formula, symmetry, theory, computed least direct gap [eV], density [g/cm³], experiment
AsP, P3m1, r2SCANh, 2.49, 3.48, "AsP (alloy, Cmce): band gap = 0.23 eV (FTIR absorption)"